DFT results

compound  symmetry  case  experiment  functional  remark  result
Sr3MgFe2O9  P-3m1  -3% biaxial strain in the (0001) plane  -  DFT (r2SCAN)  -  lattice parameter a 5.254 Å; lattice constant c 6.791 Å; density 5.552 g cm⁻³; average nearest-neighbor distance ⟨d$_{NN}$⟩ 1.989 Å; min. Fe–1NN distance 1.778 Å; longest Fe–neighbour distance in the first coordination sphere 1.910 Å
Tl2WBr6  Fm-3m  -  -  DFT-PBEsol  -  electronic DOS in a window of about ±0.2 eV centered on the Fermi energy 0.987 states/eV per atom; G$_{VRH}$ 9.01 GPa; VRH Young's modulus 23.70 GPa; second-order elastic constant C$_{11}$ 28.96 GPa; second-order elastic constant C$_{12}$ 17.64 GPa; second-order elastic constant C$_{44}$ 12.30 GPa
InGa$_{4}$As$_{3}$P$_{2}$  R3m, No. 160  -  -  DFT (r2SCAN)  -  CBM effective mass 0.07 mₑ
C$_{10}$H$_{12}$N$_{2}$O$_{4}$  P$\bar{1}$, No. 2  -  -  r2SCAN+D3(BJ)  -  directional harmonic mean hole mass ⟨1/m$_{h}$*⟩⁻¹ 1.892 mₑ
Pb4Sn3S7  R3m  -  -  SevenNet-0 (machine-learned potential)  -  formation energy -0.5 eV/atom
Cs$_{2}$Sr$_{2}$AsSb  P4mm, No. 99  -  -  PBEsol+D3(BJ)+U+SOC  -  CBM effective mass 0.21 mₑ
Nb$_{2}$MoReSe$_{8}$  P3m1, No. 156  -3% equibiaxial strain in (0001)  -  r2SCAN+rVV10  -  lattice parameter a 3.306 Å; lattice constant c 25.85 Å; density 7.465 g cm⁻³; average nearest-neighbor distance ⟨d$_{NN}$⟩ 2.540 Å; min. Mo–1NN distance 2.526 Å; longest Mo–neighbour distance in the first coordination sphere 2.530 Å
TiVGe$_{2}$Si$_{2}$  F222, No. 22  -  -  DFT (r2SCAN)  -  density 5.875 g cm⁻³; average nearest-neighbor distance ⟨d$_{NN}$⟩ 2.539 Å; lattice parameter a 4.781 Å; cell length b 8.295 Å; lattice constant c 8.559 Å; avg. NN distance at the V site (10 neighbors) 2.680 Å
NpGa$_{3}$  P4/mmm, No. 123  +0.75% uniaxial deformation along [110]  -  DFT-PBEsol  not the ground state  ⟨ε$_{⊥}$⟩ -0.179 %
W2VS3Se3  Cm  -  -  vdW-DF-cx  -  electronic DOS in a window of about ±0.2 eV centered on the Fermi energy 0.401 states/eV per atom
ZrSb  P213  -  -  HSE03  -  Voigt-Reuss-Hill Poisson ratio ν$_{VRH}$ 0.256; polycrystalline P-wave velocity 5.078 km s⁻¹; polycrystalline transverse sound velocity 2.906 km s⁻¹; Debye temperature from elastic constants 340.5 K
MnTiVTe$_{4}$  Cm, No. 8  -  -  DFT (LDA)  not the ground state; doubtful: it includes the strain energy of another functional's geometry  formation energy -0.3 eV/atom
In$_{2}$Al$_{4}$As$_{5}$Bi  P3m1, No. 156  -  -  DFT-PBEsol  -  formation energy -0.2 eV/atom
InCoGaF$_{6}$  C2, No. 5  -  -  DFT-PBEsol  -  G$_{VRH}$ 13.01 GPa; VRH Young's modulus 35.20 GPa; Voigt-Reuss-Hill Poisson ratio ν$_{VRH}$ 0.352; polycrystalline P-wave velocity 3.693 km s⁻¹; polycrystalline transverse sound velocity 1.763 km s⁻¹; Debye temperature from elastic constants 235.5 K
HfMn2Ni9  I4/mmm  I4/mmm order with 67% unlike pairs  -  PBEsol+DMFT  -  calculated energy band gap 0.0 eV
BaRhSbO$_{6}$  P$\bar{3}$1c, No. 163  -  -  DFT (r2SCAN)  -  density 5.483 g cm⁻³; average nearest-neighbor distance ⟨d$_{NN}$⟩ 2.047 Å; lattice parameter a 5.273 Å; lattice constant c 11.52 Å; avg. NN distance at the Sb site (6 neighbors) 1.996 Å
Gd$_{3}$Pt$_{2}$AuIn$_{3}$  P$\bar{6}$2m, No. 189  -  -  DFT-PBEsol  -  calculated energy band gap 0.0 eV
MgPb3S2SeTe  I4mm  -  -  r2SCAN0  -  photon energy at which the absorption coefficient reaches 10 μm⁻¹ 2.829 eV; reflectance at 589 nm 31.06 %; optical constant n at 589 nm 3.518; optical extinction coefficient at a wavelength of 589 nm 0.000; optical constant n at 193 nm 1.493; optical extinction coefficient at a wavelength of 193 nm 2.206
Ni$_{4}$Au$_{3}$  I4/mmm, No. 139  FM spin arrangement  -  hybrid DFT (HSE06)  -  calculated energy band gap 0.0 eV
Fe$_{3}$Se  Cmcm, No. 63  -  -  DFT (r2SCAN)  -  electronic DOS in a window of about ±0.2 eV centered on the Fermi energy 0.523 states/eV per atom; spin polarisation near the Fermi level -35.18 %; G$_{VRH}$ 35.84 GPa; VRH Young's modulus 95.99 GPa; largest local spin magnetic moment μ$_{spin}$ 3.012 Bohr magnetons; Voigt-Reuss-Hill Poisson ratio ν$_{VRH}$ 0.339
Cu$_{2}$HgSnSe$_{2}$Te$_{2}$  P1, No. 1  ordered P1 structure with 50% unlike-atom pairs  -  DFT-PBEsol  -  calculated energy band gap 0.0 eV
pre-perovskite lead titanate  -  at p = 20 GPa  -  hybrid DFT (HSE06)  -  calculated minimum direct band gap 2.526 eV
TlAgMnSnCl$_{6}$  R3, No. 146  -  -  WC  -  largest local spin magnetic moment μ$_{spin}$ 4.401 Bohr magnetons
HfMnAuRh  F-43m  -  -  DFT (LDA)  doubtful: it includes the strain energy of another functional's geometry  formation energy -0.2 eV/atom
MgLa$_{2}$ZrO$_{6}$  R$\bar{3}$, No. 148  +1.5% equibiaxial strain in (0001)  -  r2SCAN+rVV10  -  volume 13 Å³/atom
Ca$_{2}$MgAg$_{4}$Zn$_{3}$  P$\bar{4}$m2, No. 115  -  -  DFT-PBEsol  -  calculated energy band gap 0.0 eV
zinc-blende indium antimonide  F$\bar{4}$3m, No. 216  +1.6% equibiaxial strain in (110)  unstrained InSb (F-43m): volume 33.85 Å³/atom (diffraction)  SG4  -  volume 35 Å³/atom
Mg$_{4}$SSe$_{2}$Te  C2, No. 5  -  -  HLE17  -  CBM effective mass 0.27 mₑ
Nb$_{2}$Mn  P$\bar{3}$m1, No. 164  -  -  hybrid DFT (HSE06)  doubtful: it includes the strain energy of another functional's geometry  formation energy 0.5 eV/atom
Ag$_{12}$Sn$_{3}$Au  Fmm2, No. 42  -  -  hybrid DFT (HSE06)  -  volume 19 Å³/atom
strontium aluminate (SrAl$_{2}$O$_{4}$)  Ama2, No. 40  -  SrAl2O4 (P21): optical gap 6.5 eV (onset of fundamental absorption in VUV spectra)  hybrid DFT (HSE06)  -  calculated minimum direct band gap 5.566 eV
scandium tantalate (ScTaO$_{4}$)  P2$_{1}$, No. 4  sheared by +4.5% between the [100] and [010] axes  -  LAK  -  strain-induced change in total energy 9.326 meV/atom; shear component of the stress tensor 5.916 GPa